We ran HSE06 hybrid DFT on tin at the arsenic position in Al2 As2 Cs2 O9 (space group P$\bar{1}$, #2) (1 in 8) and found that its computed largest gap near E$_F$ is 2.878 eV, its computed energy separation between the highest filled and lowest empty states is 2.638 eV, its net magnetic moment of the simulation cell (spin only) is 1 μ_B and its maximum spin magnetic moment on a single atom is 0.862 μ_B.

As measured, CdZn3Se4 (alloy, F-43m) has a band gap of 2.46 eV (film, 15 K, photoluminescence). We ran r²SCAN+D4 on B substituting for Zn (site 1 of 3) in CdZn3Se4 (space group Cm) (1 in 12) and found that its computed largest gap near E$_F$ is 1.346 eV and its computed energy separation between the highest filled and lowest empty states is 0.000 eV.

Experiment gives Mo1 S2 Se2 W1 (alloy, P63/mmc) an optical gap of 1.74 eV (nanostructure, UV-Vis absorbance). When fluorine at the sulfur position (next to 1 Mo and 2 W) in Mo1 S2 Se2 W1 (space group Pmm2, #25) (1 in 8) is calculated with sX-LDA, the computed largest gap near E$_F$ is 0.785 eV, the computed energy separation between the highest filled and lowest empty states is 0.785 eV, the net magnetic moment of the simulation cell (spin only) is 1 μ_B and the maximum spin magnetic moment on a single atom is 1.124 μ_B.

When a neutral Ba interstitial in Ba2LaRuO6 (space group P-1) (30-atom cell) is calculated with HSE06 hybrid DFT (remark: not the ground state; doubtful: the run may have ended in a false, metastable or unconverged electronic or spin state), the computed largest gap near E$_F$ is 0.564 eV, the computed energy separation between the highest filled and lowest empty states is 0.000 eV and the maximum spin magnetic moment on a single atom is 1.568 μ_B.

When selenium at the oxygen position (1-fold site) in orthorhombic Bi$_2$SiO$_5$ (space group Cmc2$_1$, #36) (1 in 20) is calculated with DD-RSH-CAM, the computed largest gap near E$_F$ is 4.160 eV and the computed energy separation between the highest filled and lowest empty states is 4.160 eV.

When selenium at the chlorine position (site 1 of 2) in Au1 Cl2 Cs4 H1 (space group P2/m, #10) (1 in 8) is calculated with DFT (PBEsol), the computed largest gap near E$_F$ is 2.247 eV and the computed energy separation between the highest filled and lowest empty states is 0.000 eV.

We ran HSE06 hybrid DFT on chromium at the germanium position (site 1 of 2) in Ge2 N8 Si3 Sn1 (space group Pm, #6) (1 in 4) and found that its computed largest gap near E$_F$ is 2.629 eV, its computed energy separation between the highest filled and lowest empty states is 2.629 eV, its net magnetic moment of the simulation cell (spin only) is 2 μ_B and its maximum spin magnetic moment on a single atom is 1.940 μ_B.

Experiment gives undoped GeSe2 (amorphous) an optical gap of 2.2 eV (optical absorption). When zinc at the germanium position in cristobalite-like GeSe$_2$ (space group I$\bar{4}$2d, #122) (6.25% Zn) is calculated with HSE06 hybrid DFT (remark: doubtful: a hybrid seldom loses a moment, so this one has probably kept a false state from its start), the computed largest gap near E$_F$ is 1.817 eV, the net magnetic moment of the simulation cell (spin only) is 0.000 μ_B and the maximum spin magnetic moment on a single atom is 0.000 μ_B.

When In substituting for Lu in M-type LuTaO4 (space group C2/c) (1 in 4) is calculated with mBJ, the computed largest gap near E$_F$ is 5.037 eV and the computed energy separation between the highest filled and lowest empty states is 5.037 eV.

When the neutral gallium self-interstitial in Ga2 In3 Sb5 (space group Cm, #8) (30-atom cell) is calculated with r²SCAN+rVV10, the computed largest gap near E$_F$ is 0.316 eV and the computed energy separation between the highest filled and lowest empty states is 0.000 eV.

In the lab, undoped MnP4 (monoclinic 8-layer (8L), C2/c) shows a band gap of 0.28 eV (single crystal, thermal gap, twice the resistivity activation energy, resistivity vs temperature). When ruthenium at the manganese position (site 2 of 2) in γ-MnP$_4$ (1 in 8) is calculated with DD-r²SCANH, the computed largest gap near E$_F$ is 0.983 eV, the computed energy separation between the highest filled and lowest empty states is 0.983 eV, the net magnetic moment of the simulation cell (spin only) is 1 μ_B and the maximum spin magnetic moment on a single atom is 0.954 μ_B.

When tin at the lead position (next to 6 S) in Pb4 S3 Se1 (space group R$\bar{3}$m, #166) (1 in 16) is calculated with DD-r²SCANH, the computed largest gap near E$_F$ is 0.643 eV and the computed energy separation between the highest filled and lowest empty states is 0.643 eV.

We ran HSE06 hybrid DFT on Ag1 Cl6 Li2 Mn1 (space group P1, #1) and found that its computed largest gap near E$_F$ is 1.932 eV, its maximum spin magnetic moment on a single atom is 3.863 μ_B and its computed energy separation between the highest filled and lowest empty states is 0.757 eV.

We ran HSE06 hybrid DFT on B4PAsSb2 (space group I-42m) and found that its computed largest gap near E$_F$ is 1.351 eV and its computed energy separation between the highest filled and lowest empty states is 1.351 eV.

When Cu2 S4 Sn1 Zn1 (space group I$\bar{4}$2m, #121) is calculated with HSE06 hybrid DFT, the computed largest gap near E$_F$ is 1.221 eV and the computed energy separation between the highest filled and lowest empty states is 1.221 eV.

When Ge8Ru2AsP7 (space group P1) (middle pair) is calculated with HSE06 hybrid DFT, the computed largest gap near E$_F$ is 1.887 eV and the computed energy separation between the highest filled and lowest empty states is 1.887 eV.

In experiments on undoped Ag1 Al1 Ge1 Se4 (phase not stated), the band gap is 2.02 eV. When chlorine at the selenium position in Ag1 Al1 Ge1 Se4 (space group I$\bar{4}$, #82) (1 in 20) is calculated with HSE06 hybrid DFT, the computed largest gap near E$_F$ is 1.091 eV, the computed energy separation between the highest filled and lowest empty states is 1.091 eV, the net magnetic moment of the simulation cell (spin only) is 1 μ_B and the maximum spin magnetic moment on a single atom is 0.245 μ_B.

We ran HSE06 hybrid DFT on a neutral antimony-on-phosphorus antisite defect (site 1 of 4) in As1 Ga6 P4 Sb1 (space group Pm, #6) (24-atom cell) and found that its computed largest gap near E$_F$ is 1.075 eV and its computed energy separation between the highest filled and lowest empty states is 1.075 eV.

We ran mBEEF on Bi2 Cl7 Tl1 (space group P$\bar{1}$, #2) and found that its computed largest gap near E$_F$ is 3.462 eV and its computed energy separation between the highest filled and lowest empty states is 3.462 eV.

Measurements on undoped Cu2CdSnSe4 (tetragonal, I-42m) find a band gap of 0.89 eV. We ran HSE06 hybrid DFT on vanadium at the copper position in stannite-type Cu$_2$CdSnSe$_4$ (1 in 8) (remark: doubtful: the moment doesn't fit the electron count, so bands are partly filled on this k-mesh) and found that its computed largest gap near E$_F$ is 0.587 eV, its computed energy separation between the highest filled and lowest empty states is 0.000 eV, its net magnetic moment of the simulation cell (spin only) is 3.25 μ_B and its maximum spin magnetic moment on a single atom is 2.611 μ_B.

We ran TM on a neutral tellurium-on-mercury antisite defect in Cs1 Hg1 Rb1 Te1 (space group F$\bar{4}$3m, #216) (32-atom cell) (remark: doubtful: the moment doesn't fit the electron count, so bands are partly filled on this k-mesh) and found that its computed largest gap near E$_F$ is 1.475 eV and its computed energy separation between the highest filled and lowest empty states is 0.000 eV.

We ran r2SCAN meta-GGA on aluminum at the zinc position in Cs1 Rb3 Sn2 Zn2 (space group Pm, #6) (1 in 8) and found that its computed largest gap near E$_F$ is 0.236 eV and its computed energy separation between the highest filled and lowest empty states is 0.236 eV.

We ran HISS on Na2TaBiO6 (space group R3) (remark: doubtful) and found that its computed largest gap near E$_F$ is 4.015 eV and its computed energy separation between the highest filled and lowest empty states is 4.015 eV.

When hafnium at the tantalum position (site 2 of 2) in O11 Sr1 Ta4 (space group P6$_3$22, #182) (1 in 8) is calculated with mBEEF, the computed largest gap near E$_F$ is 2.802 eV and the computed energy separation between the highest filled and lowest empty states is 0.903 eV.